Calculated properties

A (001)-oriented surface of Ruddlesden-Popper Ba2ZrS4 was studied in r2SCAN+rVV10, where its surface energy equals 0.50 J/m2.
Within r2SCAN meta-GGA, Sr2La2O5 (No. 63) is found to have a mean surface energy of the equilibrium shape of 0.78 J/m², a share of the equilibrium shape on its main form of face of 43 %, a flatness of the equilibrium shape of 1.11, an elongation of the equilibrium shape of 1.071, a sphericity of the equilibrium shape of 0.87 and a formation energy of a 5 nm particle of -3.194 eV per atom.
A (310)-oriented surface of Cd2Ge2SbAs3 (No. 5) was studied in r2SCAN+rVV10, where its surface energy equals 0.73 J/m2.
Within r2SCAN meta-GGA, Gd2Ti2O7 (No. 227) is found to have a magnetic moment of 0.00 μB/atom.
Fe3GaSn2 (No. 191) was studied in r2SCAN meta-GGA, where its magnetic moment equals 0.00 μB/atom.
When CrAs (MnP type, Pnma) is measured, the band gap is 0 eV (a metal, no gap). zb-CrAs was studied in r2SCAN meta-GGA, where its calculated band gap equals 0.00 eV.
Bi7TiSb24S48 (No. 8) was studied in r2SCAN+rVV10, where its volume equals 24.7 Å³/atom.
L10-ordered MnGa was studied in r2SCAN meta-GGA, where its density equals 7.31 g/cm³, its energy above competing phases equals -52 meV/atom and its states at Fermi level equals 0.33 per eV per atom.
Within r2SCAN meta-GGA, Ca3IrSn3 (No. 12) is found to have a density of 5.94 g/cm³, an energy above competing phases of -6 meV/atom, a cohesive energy of 4.00 eV/atom and a states at Fermi level of 0.47 per eV per atom.
The (001) surface of Ba2HfS4 (I4/mmm) was studied in r2SCAN+rVV10, where its semilocal electron affinity equals 3.47 eV and its semilocal ionisation energy equals 4.61 eV.
Within r2SCAN+rVV10, monoclinic VTe2 is found to have a formation energy of -0.45 eV/atom.
Within r2SCAN+rVV10, BaC2O2N2 (No. 167) is found to have a magnetic moment of 0.00 μB/atom.
Within r2SCAN meta-GGA, a (12-31)-oriented surface of Ti3Se4 (No. 176) is found to have a surface energy of 0.68 J/m2.
Experiment gives MgTiO3 (R-3) a volume of 10.25 Å³/atom (diffraction). orthorhombic perovskite MgTiO3 was studied in r2SCAN meta-GGA, where its volume equals 9.8 Å³/atom.
Within vdW-DF3-opt2, La2PBr2 (No. 164) is found to have a volume of 30.9 Å³/atom.
Experimentally, Ti (P63/mmc) has a Young's modulus of 105 GPa (293 K). Experimentally, Ti (α (hcp), P63/mmc) has a shear modulus of 45.6 GPa (293 K). Within r2SCAN meta-GGA, hexagonal close-packed Ti (spin-restricted) is found to have a shear modulus of 53.6 GPa and a Young's modulus of 139 GPa.